Computed values

Q: What does PET-OMAD-S (machine-learned potential) give for Co3OsAl4 in Im-3m?
A: The VRH shear modulus G is 123.6 GPa, the Young's modulus E in the Hill approximation is 306.2 GPa, the maximum phonon frequency at Γ (simulation cell) is 424.4 cm⁻¹, the energy of mixing ΔE_mix (reference states: OsAl and CoAl, both in space group Pm-3m) is -3.020 meV/atom, the VRH Poisson's ratio is 0.239 and the polycrystalline longitudinal elastic wave velocity v_l is 6.593 km s⁻¹.

Task: estimate the LDA result for rock-salt NaCl in Fm-3m.
Answer: mean atomic volume 20.6 Å³ per atom
As measured, it has a volume of 22.42 Å³/atom (295 K, diffraction).

Task: estimate the GLLB-SC result for antifluorite sodium telluride (-2.4% biaxial strain in the (001) plane, other dimensions held).
Answer: m_h* (harmonic average over directions) 0.818 m0

Task: estimate the PBEsol result for elpasolite Cs2NaYF6 in Fm-3m.
Answer: VRH shear modulus G 19.86 GPa, Young's modulus E in the Hill approximation 50.45 GPa, C11 63.39 GPa, C12 23.22 GPa and C44 19.71 GPa

Task: estimate the PBE0@PBE result for Na3As-type sodium antimonide.
Answer: calculated minimum direct energy gap 1.600 eV
In the lab, it shows a band gap of 1.1 eV (hexagonal, n-type photocathode).

Q: What does EAM (force field) give for PtAu in P4/mmm?
A: The mean atomic volume is 17.0 Å³ per atom.

Task: estimate the PBEsol result for BeZnSe2 in P3m1.
Answer: bulk modulus K 71 GPa

Task: estimate the TPSS result for TaIrCo2 in P4/mmm.
Answer: average DOS within approximately ±0.2 eV of the Fermi level 0.716 states/eV per atom and mean carrier speed at the Fermi energy 3.242 10⁵ m/s